DFT results

[r2SCAN+rVV10] KSnF3 (space group P-1): magnetic moment = 0.00 μB/atom
[r2SCAN+U] V5O12 (space group #5): crystal density = 3.84 g/cm3, energy above the lowest-energy combination of other phases = 47 meV atom⁻¹
[HSE06 hybrid DFT] RbNbO3 (space group #99): calculated smallest valence-to-conduction band separation at the same k-point = 4.07 eV, calculated band gap in the presence of spin-orbit coupling = 3.07 eV
[r2SCAN+rVV10] Bi3Mn2SbSeS7 (space group #11): formation enthalpy = -0.59 eV atom⁻¹
[a fit to the RPA's screening (on r2SCAN's bands)] B10O9N4 (space group Amm2): inverse range of the dielectric screening = 1.31 Å⁻¹
[r2SCAN meta-GGA] Ti5Nb3N10 (space group #38): crystal density = 5.74 g/cm3, energy above the lowest-energy combination of other phases = 81 meV atom⁻¹, cohesive energy per atom = 6.54 eV atom⁻¹, density of states at the Fermi level = 0.23 per eV per atom
[r2SCAN meta-GGA] Sc2TaNb20S40 (space group #2): formation enthalpy = -1.36 eV atom⁻¹
[DD-r2SCANH with spin-orbit coupling] Ba4Sb2O (space group #54): DD-r2SCANH minimum direct gap minus fundamental gap = 0.00 eV
[r2SCAN+U] (311) spinel ZnFe2O4 surface (remark: may be polar): specific surface energy = 1.39 J/m²
[HSE06 hybrid DFT] β-TlInS2: calculated smallest valence-to-conduction band separation at the same k-point = 2.15 eV [measured: smallest direct gap 2.58 eV (layered, 10 K, absorption and reflection spectroscopy)]
[RPBE] (110) RhCuGa2 surface (space group #67) (remark: on (110), next to Rh): DFT-RPBE transition state energy for dissociative chemisorption of H2 = 0.13 eV
[r2SCAN meta-GGA] Er4Ir7Ge6 (space group #229): formation enthalpy = -0.98 eV atom⁻¹
[HSE06 hybrid DFT] CsGdO2 (space group #194): calculated smallest valence-to-conduction band separation at the same k-point = 4.20 eV, calculated band gap in the presence of spin-orbit coupling = 4.16 eV, crystal density = 7.01 g/cm3, energy above the lowest-energy combination of other phases = -31 meV atom⁻¹
[r2SCAN meta-GGA] Ag2O (space group #72): incompressibility = 83 GPa
[r2SCAN meta-GGA] (112) ScTiTaOs4Al surface (space group #123): specific surface energy = 2.85 J/m²
[HSE06 hybrid DFT] KMg3AsTe2 (space group #194): calculated bandgap = 2.59 eV
[r2SCAN meta-GGA] Yb6Nb13C18 (space group #166): largest local moment = 0.57 μ_B, Js = 0.00 T, abs(P(EF)) = 0.00 %
[r2SCAN meta-GGA] Li4Bi3SbSe8 (space group #166): r2SCAN electronic dielectric constant = 11.14
[r2SCAN meta-GGA] Ti2Si (space group #62): volume = 15.8 A^3/atom
[r2SCAN+rVV10] OsPt2Sb2As2Te2 (space group #61): crystal density = 10.81 g/cm3, energy above the lowest-energy combination of other phases = 61 meV atom⁻¹, cohesive energy per atom = 4.52 eV atom⁻¹
[r2SCAN+U+rVV10] GdCuO3 (space group #167): elongation ratio of the Wulff shape = 1, particle flatness (Wulff model) = 1.06, Wulff area fraction of the main facet family = 47 %, area-averaged γ of the equilibrium crystal shape (ECS) = 1.52 J/m², ΔEf (5 nm particle) = -2.096 eV atom⁻¹, sphericity of the Wulff shape = 0.93
[r2SCAN meta-GGA] Ca8Ga12O25(O2) (space group #160), (11-23) face (remark: perhaps lowered by a distortion): specific surface energy = 1.22 J/m²
[r2SCAN meta-GGA] Hf2ZrC3 (space group P-3m1): shear modulus G = 187 GPa, modulus of elasticity = 445 GPa
[r2SCAN+rVV10] AgGa15O16F16 (space group P2): formation enthalpy = -2.34 eV atom⁻¹
[HSE06 hybrid DFT] LiCa3Zn(PO4)3 (space group #9): calculated bandgap = 6.45 eV
[HSE06 hybrid DFT] Sb2SiO5 (space group Cmc21): calculated bandgap = 4.28 eV
[r2SCAN+rVV10] Rb4Hf2B7N7F12 (space group #143) (remark: no self-trapped carrier was found): self-trapped hole (STH) binding energy = 0.00 eV
[r2SCAN+rVV10] Au2ScInO4 (space group #166): incompressibility = 150 GPa
[r2SCAN meta-GGA] NaCa15Y31GeO64 (space group R3m): volume = 15.7 A^3/atom
[r2SCAN meta-GGA] NaLiO (space group #129): crystal density = 2.36 g/cm3, energy above the lowest-energy combination of other phases = 82 meV atom⁻¹, cohesive energy per atom = 3.42 eV atom⁻¹
[r2SCAN meta-GGA] NaAuIn3Pb (space group #51): volume = 26.0 A^3/atom
[r2SCAN meta-GGA] Lu2Zr11C12 (space group P-1): crystal density = 7.18 g/cm3, energy above the lowest-energy combination of other phases = 24 meV atom⁻¹, cohesive energy per atom = 7.42 eV atom⁻¹, density of states at the Fermi level = 0.21 per eV per atom